First-principles data

[r2SCAN] Ta3MoGa2C2 (space group P3m1): unit-cell parameter a = 3.113 Å, c-axis length = 13.31 Å, ρ = 11.93 g/cc, mean nearest-neighbour distance = 2.308 Å, minimum interatomic distance = 2.116 Å
[PBEsol] Ti2CrTa3C6 (space group P-1): unit-cell parameter a = 3.092 Å, b-axis length = 5.284 Å, c-axis length = 8.083 Å
[r2SCAN] Ti2V2GaS8 (space group Imm2): unit-cell parameter a = 6.979 Å, b-axis length = 7.025 Å, c-axis length = 9.968 Å, ρ = 3.559 g/cc, mean nearest-neighbour distance = 2.320 Å, minimum interatomic distance = 2.298 Å
[r2SCAN] Sc3Co2Pd (space group P4/mmm), Al replacing Co, 1 of 8 replaced: unit-cell parameter a = 3.215 Å, c-axis length = 9.675 Å, average nearest-neighbor distance at the 8-coordinate dopant site = 2.817 Å, relative change in volume per atom = 2.054 %
[r2SCAN] Ti4C3O (space group Cmmm): unit-cell parameter a = 6.121 Å, b-axis length = 8.618 Å, c-axis length = 3.039 Å
[r2SCAN] C15 NbCr2, Sn replacing Cr, 1 of 16 replaced: unit-cell parameter a = 6.977 Å, average nearest-neighbor distance at the 6-coordinate dopant site = 2.622 Å, relative change in volume per atom = 2.749 %
[r2SCAN] rhombohedral LaGaO3 (space group R-3c), Cd substituting for Ga, 1 in 6: unit-cell parameter a = 5.601 Å, c-axis length = 13.50 Å, average nearest-neighbor distance at the 6-coordinate dopant site = 2.155 Å, relative change in volume per atom = 3.739 %
[r2SCAN] LaAuAgGe2 (space group I-4m2): unit-cell parameter a = 4.398 Å, c-axis length = 10.79 Å, ρ = 9.378 g/cc, mean nearest-neighbour distance = 2.709 Å, minimum interatomic distance = 2.458 Å
[HSE06] tetragonal SrMoO4: unit-cell parameter a = 5.421 Å, c-axis length = 12.06 Å; vs expt.: a = 5.371, c = 11.964 Å (tetragonal)
[r2SCAN] Y5N (space group R-3m): unit-cell parameter a = 3.537 Å, c-axis length = 44.76 Å, ρ = 4.709 g/cc, mean nearest-neighbour distance = 2.988 Å, minimum interatomic distance = 2.438 Å
[r2SCAN+D3(BJ)] HfTi2SnS8 (space group P3m1): unit-cell parameter a = 3.536 Å, c-axis length = 23.48 Å
[HSE06] LiYW2O8 (space group P2/c), S replacing O (site 3 of 4), 3.12% S-doped: unit-cell parameter a = 4.976 Å, b-axis length = 6.047 Å, c-axis length = 11.15 Å, average distance from the dopant site to its nearest neighbor = 2.233 Å, relative change in volume per atom = 2.555 %
[r2SCAN] La2Pt4CuSi3 (space group C222), Ru replacing Pt (site 1 of 3), 1 of 12 replaced: unit-cell parameter a = 5.957 Å, b-axis length = 6.142 Å, c-axis length = 9.947 Å, average nearest-neighbor distance at the 4-coordinate dopant site = 2.466 Å, relative change in volume per atom = -0.421 %
[r2SCAN] Ta5NbN3 (space group R3), Sb replacing Ta (site 3 of 3), 1 of 20 replaced: unit-cell parameter a = 5.312 Å, c-axis length = 15.03 Å, average nearest-neighbor distance at the 3-coordinate dopant site = 2.756 Å, relative change in volume per atom = 1.593 %
[r2SCAN+D3(BJ)] As2Te5 (space group C2/m): unit-cell parameter a = 14.01 Å, b-axis length = 4.005 Å, c-axis length = 9.481 Å
[PBEsol] NpO (space group Fm-3m): unit-cell parameter a = 4.787 Å, ρ = 15.32 g/cc, mean nearest-neighbour distance = 2.394 Å, average distance between O and its 6 nearest neighbours = 2.394 Å
[PBEsol] InP, thin (100)-oriented layer, ~14 Å thick: unit-cell parameter a = 4.163 Å, b-axis length = 7.174 Å, mean nearest-neighbour distance = 2.509 Å, vertical distance between the top and bottom atoms = 12.15 Å
[r2SCAN] LaRh4In6 (space group I-42m): unit-cell parameter a = 6.926 Å, c-axis length = 9.941 Å, ρ = 8.632 g/cc, mean nearest-neighbour distance = 2.693 Å, minimum interatomic distance = 2.633 Å
[r2SCAN] Ga2PAs (space group Pmc21): unit-cell parameter a = 3.932 Å, b-axis length = 7.867 Å, c-axis length = 11.10 Å
[r2SCAN] Fe6Co4PtNi (space group P4mm), Al substituting for Co (site 3 of 4), 12.5% Al: unit-cell parameter a = 2.774 Å, c-axis length = 18.67 Å, average nearest-neighbor distance at the 8-coordinate dopant site = 2.524 Å, relative change in volume per atom = 0.799 %
[r2SCAN] YCu4In (space group F-43m): unit-cell parameter a = 7.180 Å
[r2SCAN] Ba2CaSnTe4 (space group P2/m): unit-cell parameter a = 8.246 Å, b-axis length = 4.751 Å, c-axis length = 8.261 Å
[r2SCAN] Ba3Mg4Au4 (space group Immm): unit-cell parameter a = 4.449 Å, b-axis length = 8.512 Å, c-axis length = 15.79 Å; vs expt.: a = 4.479, b = 8.431, c = 15.642 Å (single crystal, single-crystal X-ray diffraction, on the paper's own axes)
[r2SCAN] Sc3HfAl8 (space group R3m): unit-cell parameter a = 5.317 Å, c-axis length = 26.05 Å
[HSE06] CaV2O6 (space group C2/c): unit-cell parameter a = 10.59 Å, b-axis length = 9.888 Å, c-axis length = 5.909 Å, ρ = 2.712 g/cc, mean nearest-neighbour distance = 1.739 Å, ∠(a, c) of the conventional cell = 109.6 °
[r2SCAN] Pt5Al (space group C2/m): unit-cell parameter a = 11.87 Å, b-axis length = 2.821 Å, c-axis length = 5.549 Å
[r2SCAN] Y7RuI12 (space group R-3), Lu substituting for Y (6-fold site), 1 in 14: unit-cell parameter a = 15.59 Å, c-axis length = 10.88 Å, average nearest-neighbor distance at the 6-coordinate dopant site = 2.984 Å, relative change in volume per atom = -0.339 %
[r2SCAN] W3Mo2Si10 (space group I4/mmm), Sb replacing Si (site 2 of 5), 2.5% Sb-doped: unit-cell parameter a = 3.222 Å, c-axis length = 39.17 Å, average nearest-neighbor distance at the 10-coordinate dopant site = 2.705 Å, relative change in volume per atom = 1.193 %
[r2SCAN] La3Ga (space group P63/mmc), Si replacing Ga, 1 of 6 replaced: unit-cell parameter a = 7.212 Å, c-axis length = 5.303 Å, average nearest-neighbor distance at the 12-coordinate dopant site = 3.355 Å, relative change in volume per atom = -0.548 %
[PBEsol] MnAuZn6 (space group P4/mmm), Ag replacing Zn (next to 4 Mn and 8 Zn), 16.7% Ag-doped: unit-cell parameter a = 4.011 Å, c-axis length = 7.173 Å, average nearest-neighbor distance at the 12-coordinate dopant site = 2.726 Å, relative change in volume per atom = 3.722 %
[r2SCAN] HfSnS2Se2 (space group C2): unit-cell parameter a = 13.05 Å, b-axis length = 7.494 Å, c-axis length = 7.438 Å
[r2SCAN] Ag2In2SiS6 (space group Cc), Sb substituting for Si, 1 in 4: unit-cell parameter a = 12.32 Å, b-axis length = 7.253 Å, c-axis length = 12.30 Å, average nearest-neighbor distance at the 4-coordinate dopant site = 2.441 Å, relative change in volume per atom = 2.018 %